Q: What does SevenNet-l3i5+D3(BJ) (machine-learned potential) give for Cd4Mg3S2Se5 in R3m?
A: The cell volume per atom is 20.8 A^3/atom.

Q: What does HISS give for Hf₄MnPd₃ in No. 123?
A: The cell volume per atom is 17.6 A^3/atom.

Q: What does DFT-r2SCAN give for CaPb₂Hf₃O₉ in No. 65?
A: The cell volume per atom is 13.8 A^3/atom.

Q: What does DFT-r2SCAN give for VNi in Amm2?
A: The cell volume per atom is 11.7 A^3/atom.

Task: estimate the HSE06+D3 result for C₄H₂N₄S₄ in No. 15 (P = 6 GPa).
Answer: cell volume per atom 11.6 A^3/atom
Measurements on C4H2N4S4 (C2/c) at ambient pressure find a volume of 15.05 Å³/atom (291 K, diffraction).

Task: estimate the DFT-PBEsol result for AlBiSe in No. 36.
Answer: cell volume per atom 28.5 A^3/atom

Q: What does rev-vdW-DF2 give for beta-GaSe in P63/mmc (-2% uniaxial strain along [11-20])?
A: The cell volume per atom is 24.7 A^3/atom.
In experiments on unstrained GaSe (P63/mmc), the volume is 24.24 Å³/atom (diffraction).

Task: estimate the DFT-r2SCAN result for W₄Cr₉ in No. 166 (-2.4% biaxial strain parallel to (0001)).
Answer: cell volume per atom 12.5 A^3/atom

Task: estimate the DFT-PBEsol result for MnRu5Co6 in Cmmm.
Answer: cell volume per atom 11.5 A^3/atom

Q: What does MACE-MPA-0 (machine-learned potential) give for BaSrGeAs₂ in No. 4 (+0.75% biaxial strain parallel to (001))?
A: The cell volume per atom is 30.6 A^3/atom.

Q: What does BEEF-vdW give for ordered NiMo₀.₇₅W₀.₂₅O₄ in No. 5?
A: The cell volume per atom is 11.0 A^3/atom.

Q: What does DFT-r2SCAN give for Ba2MgS2Br2 in I4/mmm (+2.4% biaxial strain in the (001) plane)?
A: The cell volume per atom is 30.3 A^3/atom.